GaBr3 (P21/c): theory against experiment

Volume. Measurements give 32.76 Å³/atom (diffraction). Calculations give 35.23 Å³/atom with vdW-DF2, 32.58 Å³/atom with vdW-DF-cx, 42.74 Å³/atom with PBE0, 36.66 Å³/atom with MS2, 44.13 Å³/atom with GGA-PBE, 34.18 Å³/atom with GGA-PBEsol, 28.9 Å³/atom with LDA, 31.28 Å³/atom with vdW-DF3-opt2, 31.78 Å³/atom with revPBE+D3, 42.52 Å³/atom with HSE, 34.89 Å³/atom with r²SCAN, 32.15 Å³/atom with rev-vdW-DF2, 34.91 Å³/atom with r2SCAN0 and 32.08 Å³/atom with optB88-vdW.